| Compound | Symmetry | System | Method | Remark | Atomic volume [Å³ per atom] | experimental value |
|---|---|---|---|---|---|---|
| TiNb4Mo5 | P4/mmm | - | GAM | - | 16.7 | - |
| CoAu2Cu3Sn6 | P3m1 | - | MACE-MPA-0 (machine-learned potential) | - | 20.3 | - |
| Hf2VWNi2Si6 | Cm | - | r2SCAN | - | 14.5 | - |
| SnIn4Te7 | P-3m1 | - | rev-vdW-DF2 | - | 31.3 | - |
| Ge2Se3 | C2/c | - | r2SCAN | doubtful: it relaxed to a cell whose proportions differ from the given one's by over 8% | 26.1 | - |
| Sn2S3Se | Fmm2 | pressure: 12 GPa | HSE06+D3(BJ) | - | 18.4 | - |
| K4Ta3NbO12 | Im-3m | - | r2SCAN | - | 12.8 | - |
| In6AlAs2P5 | Cm | - | r2SCAN | - | 25.6 | - |
| NiAu2 | I4/mmm | - | EAM (force field) | - | 15.1 | - |
| Mn2Ga2S5 | P6_3/mmc | - | rev-vdW-DF2 | not the ground state | 19.2 | - |
| Fe3RhNi8 | C2/m | - | PBEsol | - | 10.9 | - |
| C9H5N | P-1 | +1.5% biaxial strain parallel to (001) | r2SCAN+D3(BJ) | - | 11.1 | unstrained C9H5N (P-1): volume = 11.28 Å³/atom (120 K, diffraction) |
| Ga3In4As4Sb3 | R3m | - | MACE-MPA-0 (machine-learned potential) | - | 29.7 | - |
| Hf2SnS4Se2 | P3m1 | +1.5% biaxial strain parallel to (0001) | SevenNet-l3i5+D3(BJ) (machine-learned potential) | - | 23.3 | - |
| RhCo6Pt | P-6m2 | - | PET-OMat-S (machine-learned potential) | - | 11.9 | - |
| ZrGe2 (zirconium digermanide) | P4/nmm | - | rSCAN | - | 19.0 | ZrGe2 (Cmcm): volume = 17.78 Å³/atom (diffraction) |